Computed values

r²SCAN gives tetragonal Zr5CrSb2 [I4/mcm] a computed band gap of 0.00 eV.
HSE06 predicts that orthorhombic Li2Si2O5 [Ccc2] has a computed band gap of 7.17 eV.
HSE06+D3 predicts that AgCuCdSiS4 [I-4] has a computed band gap of 2.28 eV.
r2SCAN+rVV10 predicts that hexagonal LaCl3 [P63/m] (no spin) has a computed band gap of 4.44 eV. Experimentally, LaCl3 (P63/m) has a band gap of 7.0 eV.
HSE06 gives monoclinic Ag3Zr2F14 [C2/m] a computed band gap of 2.85 eV.
QSGW gives trigonal Cd3Se2S [P3m1] a computed band gap of 2.30 eV.
an optimally tuned hybrid with spin-orbit coupling gives monoclinic Ca2Nb2O7 [P21] a computed band gap of 5.25 eV. When Ca2Nb2O7 (phase not stated) is measured, the band gap is 4.3 eV (powder).
r2SCAN+rVV10 predicts that orthorhombic CaPb3Te4 [Cmmm] has a computed band gap of 1.19 eV.
GW (G0W0 from r2SCAN) gives rhombohedral Ga2S3 [R-3c] a computed band gap of 1.61 eV. In experiments on Ga2S3 (monoclinic, Cc), the band gap is 3.05 eV (single crystal, 300 K, thermoreflectance).
HSE06 predicts that stillwellite-type BaBAsO5 has a computed band gap of 5.82 eV.
r2SCAN+rVV10 gives rock-salt BaSe [Fm-3m] a computed band gap of 2.31 eV. In the lab, BaSe (Fm-3m) shows a band gap of 3.6 eV.
HSE06 predicts that wurtzite MgTe has a computed band gap of 3.31 eV. When it is measured, the band gap is 3.49 eV (β, wurtzite, direct).
r²SCAN gives orthorhombic TiPdGe [Pnma] a computed band gap of 0.00 eV.
PBEsol predicts that tetragonal Cr3GeN [P-421m] has a computed band gap of 0.00 eV.
HSE06 gives tetragonal CsCu2P [I41/amd] a computed band gap of 1.84 eV.
r²SCAN gives Ti4Ni2As3 [Amm2] a computed band gap of 0.00 eV.
HSE06 predicts that SrWN3 [C2/m] has a computed band gap of 0.55 eV.
evGW0 predicts that beta-NaAlO2 has a computed band gap of 7.77 eV.
HSE06 gives cubic CuBC4N4 [P-43m] a computed band gap of 4.83 eV.
r²SCAN gives CoAl2O4 [Fd-3m] a computed band gap of 2.28 eV. In the lab, CoAl2O4 (Fd-3m) shows a band gap of 3.9 eV (powder, nanostructure, diffuse reflectance).
HSE06 predicts that tetragonal Sr2OTe [P4/nmm] has a computed band gap of 1.89 eV.
HSE06 predicts that rhombohedral Tm3RhO6 [R-3] (remark: 4f levels left out) has a computed band gap of 3.88 eV.
HSE06 predicts that rhombohedral TlBiSe2 [R-3m] has a computed band gap of 0.50 eV.
HSE06 predicts that orthorhombic LiScF4 [Pbcn] has a computed band gap of 8.95 eV.
GW (G0W0 from r2SCAN) predicts that MgSiO3 perovskite has a computed band gap of 9.53 eV. In the lab, MgSiO3 (enstatite, Pbca) shows a band gap of 8.8 eV (300 K, normal-incidence specular reflectance).
HSE06 predicts that orthorhombic Na2BO2(OH) [Pnma] has a computed band gap of 5.73 eV.
r²SCAN gives Sr2Pt3Si5 [Ibam] a computed band gap of 0.00 eV.
DD-r2SCANH with spin-orbit coupling predicts that Cu4P3Se4 [P-1] has a computed band gap of 1.65 eV.
HSE06 predicts that rhombohedral Tl3AlF6 [R-3] has a computed band gap of 4.85 eV.
G0W0 with spin-orbit coupling predicts that orthorhombic AuAsS [Pca21] has a computed band gap of 0.74 eV.
HSE06 gives cubic IrSbTe [P213] a computed band gap of 1.24 eV.
r2SCAN+U predicts that rhombohedral Ca6FeRh3O12 [R32] has a computed band gap of 1.28 eV.